Simulation summary

Ga2Si2O7 in C2/m | DFT-HSE06 | computed band gap 5.74 eV
Zr₃MgN₄ in I4/mmm, tetragonal, (100) surface plane, 11.3 Å thick layer | vdW-DF-cx | computed band gap 0.00 eV
ZrPdAs₂ in P4/nmm, tetragonal, (100) surface plane, 5.8 Å thick layer | optB88-vdW | computed band gap 0.00 eV
CaPdAgSi2 in I-4m2 | DFT-HSE06 | computed band gap 0.00 eV
AgAu₃ in P6₃/mmc, hexagonal, (0001) surface plane, 9.6 Å thick layer | DFT-HSE06 | computed band gap 0.00 eV
CoCeGe₃ in I4mm, tetragonal, (100) surface plane, 8.5 Å thick layer | optPBE-vdW | computed band gap 0.00 eV; vs experimental value: bulk CoCeGe3 (I4mm): band gap 0 eV (a metal, no gap)
NiRhP in P6̄2m, hexagonal | DFT-HSE06 | computed band gap 0.00 eV
ScSiGeTaO8 in I-4m2 | GW (G0W0@PBE) | computed band gap 5.68 eV
Mo₄W₃Ta₄ in C2/m, monoclinic, (110) surface plane, 4.4 Å thick layer | DFT-HSE06 | computed band gap 0.00 eV
InAg₂Ca, thin film exposing the (101̄0) face, ~8 Å thick, indexed on the ordered crystal's axes, outermost Ag replaced by Cu | DFT-HSE06 | computed band gap 0.00 eV
barium sulfate in Pnma, orthorhombic, (001) surface plane, 3.6 Å thick layer | DFT-r2SCAN | computed band gap 5.17 eV
Bi₂Sc₂Sb₂Te₉ in Cm, monoclinic, free-standing 2D crystal, number of layers: 2 | HSE06+D3(BJ) | computed band gap 1.21 eV
Al₂CuNi₃ in P4/mmm, tetragonal | TM | computed band gap 0.00 eV
CrNbSi in P6̄2m, hexagonal | HSEsol | computed band gap 0.00 eV
YAgTiS4 in Imma | SCAN | computed band gap 0.18 eV
sodium in Im3̄m, cubic, (111) surface plane, 19.3 Å thick layer | DFT-r2SCAN | computed band gap 0.00 eV; vs experimental value: bulk Na (bcc, Im-3m): band gap 0 eV (a metal, no gap)